Ga4NAs2Sb in Pmm2, orthorhombic / PBEsol / mean atomic volume: 20.5 Å³ per atom
TiNb2TaO8 (titanium niobium tantalum oxide) in Pm, monoclinic, -0.8% biaxial strain in the (010) plane / SevenNet-l3i5 (machine-learned potential) / mean atomic volume: 11.8 Å³ per atom
Sb2CO5 in Imm2, orthorhombic / SevenNet-0+D3(BJ) (machine-learned potential) / mean atomic volume: 13.0 Å³ per atom
AlGaIn2Sc4N8 in Cm, monoclinic, +1.5% uniaxial strain along [010] / MACE-MPA-0+D3(BJ) (machine-learned potential) / mean atomic volume: 11.1 Å³ per atom
Pb2TiNbO6 (lead titanium niobium oxide) in Amm2, orthorhombic / MACE-MPA-0 (machine-learned potential) (remark: doubtful: it relaxed to a cell whose proportions differ from the given one's by over 8%) / mean atomic volume: 14.4 Å³ per atom
CdB4Ga in Pmmm / PBEsol / mean atomic volume: 10.2 Å³ per atom
Ba3ZrTi2O9 (barium zirconium titanium oxide) in P4mm, tetragonal, +1% uniaxial strain along [100] / PBEsol / mean atomic volume: 13.5 Å³ per atom
Na6SiO in P-6m2, hexagonal / PBE / mean atomic volume: 22.8 Å³ per atom
Ti5Al2C3 (titanium aluminum carbide) in R-3m, rhombohedral, +1% biaxial strain in the (10-10) plane / PET-MAD-S 1.6 (machine-learned potential) / mean atomic volume: 13.4 Å³ per atom
B4N3P in Cm, monoclinic, -0.75% biaxial strain in the (001) plane / GFN1-xTB (tight binding) / mean atomic volume: 7.3 Å³ per atom
MoCrS4 (molybdenum chromium sulfide) in P-6m2, hexagonal, -1.2% biaxial strain in the (0001) plane / LDA / mean atomic volume: 15.6 Å³ per atom
Pb2GeSn in R3m, rhombohedral / PET-MAD-S 1.6 (machine-learned potential) / mean atomic volume: 35.4 Å³ per atom
InGaAl2N4 (indium gallium aluminum nitride) in I-4, tetragonal, at 2.5 GPa / PBE+D3 / mean atomic volume: 11.8 Å³ per atom
ScTaO4 (scandium tantalum oxide) in P2_1, monoclinic / PBEsol / mean atomic volume: 10.8 Å³ per atom
intermetallic TiTaMoAl9 in Fmm2, orthorhombic / revTPSS / mean atomic volume: 15.3 Å³ per atom
CsKWF6 in P42/mmc / LDA / mean atomic volume: 16.4 Å³ per atom
PdSe2 in Pa-3, -3% uniaxial strain along [111] / PBEsol / mean atomic volume: 19.3 Å³ per atom; vs measured: unstrained PdSe2 (Pbca): volume = 21.20 Å³/atom (diffraction)
intermetallic Rh2NiCu2Al5 in C2/m, monoclinic, -0.8% uniaxial strain along [010] / PBEsol / mean atomic volume: 13.7 Å³ per atom
Mo3NbS4Se4 in P3m1, trigonal, +1.5% biaxial strain in the (0001) plane / PBE+D3(BJ) / mean atomic volume: 19.2 Å³ per atom
anti-K2NiF4-type Ca4P2O / r2SCAN+D3(BJ) / mean atomic volume: 21.4 Å³ per atom
rhombohedral FeBiO3 / SevenNet-l3i5 (machine-learned potential) / mean atomic volume: 12.9 Å³ per atom; vs measured: volume = 12.47 Å³/atom (295 K, diffraction)
SiGe in I-4m2, -2.4% biaxial strain in the (001) plane / Tersoff (force field) / mean atomic volume: 20.7 Å³ per atom
Mo2C in Pbcn / MACE-MPA-0 (machine-learned potential) / mean atomic volume: 12.4 Å³ per atom
C15 Au2Na, at 5 GPa / PBE / mean atomic volume: 19.7 Å³ per atom; vs measured: Au2Na (Fd-3m) at ambient pressure: volume = 20.16 Å³/atom (diffraction)
intermetallic RuNiGaAl in P4mm, tetragonal, -2% biaxial strain in the (001) plane / LDA / mean atomic volume: 12.0 Å³ per atom
La2Mn3AuSi4 (lanthanum manganese gold silicide) in P-4m2, tetragonal / SevenNet-0 (machine-learned potential) / mean atomic volume: 17.9 Å³ per atom
Cu2InGaO4 (copper indium gallium oxide) in P-3m1, trigonal / PBE / mean atomic volume: 13.0 Å³ per atom
Nb2MoGeSi5 in Cm / PET-OMat-S (machine-learned potential) / mean atomic volume: 14.7 Å³ per atom
Zn2SSe in R3m / r2SCAN / mean atomic volume: 21.1 Å³ per atom
rhombohedral Sb in R-3m / PBE / mean atomic volume: 32.7 Å³ per atom; vs measured: volume = 29.99 Å³/atom (78 K, diffraction)
intermetallic CoMo in R-3m, rhombohedral / MACE-MPA-0 (machine-learned potential) (remark: not the ground state) / mean atomic volume: 13.3 Å³ per atom
intermetallic MnFePtNi in Cmmm, orthorhombic, at 3 GPa / PET-OMat-S (machine-learned potential) / mean atomic volume: 12.0 Å³ per atom